Within DFT-r2SCAN, Ir2Y5 (C2/c) is found to have a cell volume per atom of 26 Å³/atom. Within DFT-r2SCAN, Al2IrEu (Cmcm) is found to have a cell volume per atom of 21 Å³/atom. When KLuS2 (R-3m) is measured, the volume is 24.61 Å³/atom (301 K, diffraction). Within DFT-r2SCAN, potassium lutetium sulfide (R-3m) is found to have a cell volume per atom of 25 Å³/atom. Within DFT-r2SCAN, BiCaRb (P4/nmm) is found to have a cell volume per atom of 43 Å³/atom. Cs2PbCrCl6 (I4/m) was studied in r2SCAN+rVV10, where its cell volume per atom equals 30 Å³/atom. ordered Cs0.5Rb0.5SCN (P1) was studied in DFT-r2SCAN, where its cell volume per atom equals 26 Å³/atom. Within DFT-r2SCAN, CoCr2B2 (Immm) is found to have a cell volume per atom of 9 Å³/atom. CdFe2Se4 (I-4) was studied in DFT-r2SCAN, where its cell volume per atom equals 26 Å³/atom.